Calculated properties

Ag2BaSiO3Se in Cmm2 by DFT-HSE06 -> computed band gap 1.33 eV
Cr2Ca6O in Fm-3m by DFT-HSE06 (remark: not the ground state) -> computed band gap 0.00 eV
AlIn2Cd3 in Cmmm by DFT-HSE06 -> computed band gap 0.00 eV
AuCuK2Br6 in I4/mmm by rSCAN -> computed band gap 0.34 eV
Cu2YAl in Fm-3m, at the lattice parameters of AlYAg2 by DFT-HSE06 -> computed band gap 0.00 eV
ordered SrTe0.75S0.25 in Pm-3m, [001] axis strained uniaxially by -1% by DFT (LDA) -> computed band gap 1.54 eV
ordered Ga0.875Al0.125As0.25Sb0.75 in Pm by PBE0-1/3 -> computed band gap 1.44 eV
Y2SiMoO8 in I-4 by optB86b-vdW+U -> computed band gap 2.67 eV
AlZnSbSe in R3m by DD-PBE0 -> computed band gap 0.84 eV
Cs2MnF4 (cesium tetrafluoromanganate(II)) in I4/mmm by r²SCAN+rVV10 -> computed band gap 3.46 eV
β-tungsten monoboride, under biaxial strain of -1.2% in the (001) plane by DFT-HSE06 -> computed band gap 0.00 eV [expt.: unstrained WB (Cmcm): band gap = 0 eV (a metal, no gap)]
Al4Mo in I4/m by DFT-HSE06 -> computed band gap 0.00 eV
NbTiSb in Pnma by DFT-r2SCAN -> computed band gap 0.00 eV
Ti2Cu2GeSiSb2 in P-4m2, on the lattice of Zr2Cu2GeSiSb2 by DFT-HSE06 -> computed band gap 0.00 eV
Li2MgI4 in P-1 by HSE12 -> computed band gap 3.67 eV
Ni4Ru3FeTa4Mg4 in P-43m by DFT-r2SCAN -> computed band gap 0.00 eV
Al5InAs3P3 in P3m1 by PBEsol+SOC -> computed band gap 0.45 eV
Ga2InSc3N6 in Amm2 by DFT (LDA) -> computed band gap 0.73 eV
Ge2TiCl7F in Cm by DFT-r2SCAN -> computed band gap 1.78 eV
IrOBr in Pmmn by HSE06+D3(BJ) -> computed band gap 1.56 eV
WV2O8 in P1, P1 ordered phase, 30% dissimilar pairs by r²SCANh -> computed band gap 2.11 eV
YGa in Cmcm, -2% uniaxial strain along [100] by DFT-HSE06 -> computed band gap 0.00 eV
KHgCl3 in Pm-3m by DFT-HSE06 (remark: doubtful) -> computed band gap 0.52 eV
Pu5Si3 in I4/mcm by DFT-r2SCAN -> computed band gap 0.00 eV
Cd4S2SeTe in P-4m2 by B3LYP -> computed band gap 1.60 eV
Ga4B3As7 in R3m by TASK -> computed band gap 0.71 eV
C48H20Cl4 in P-1 by HSE06+D3(BJ) -> computed band gap 2.65 eV
AlTlPAs in Pmm2, at the lattice parameters of InAlPAs by DFT (LDA) (remark: doubtful: the gap is so narrow that the bands may be crossed or inverted) -> computed band gap 0.14 eV
VRu2O6 in Cmmm by HSEsol -> computed band gap 0.00 eV
Ba2CdSe2F2 in P-4m2, +2.4% shear strain between [100] and [001] by Hartree-Fock -> computed band gap 9.26 eV
Sn2ZnNi9 in P4/mmm by MS1 -> computed band gap 0.00 eV
orthorhombic copper cadmium germanium sulfide, under biaxial strain of +0.5% in the (010) plane by CAM-B3LYP -> computed band gap 4.54 eV [expt.: unstrained Cu2CdGeS4 (Pmn21): band gap = 2.04 eV (powder, external quantum efficiency edge)]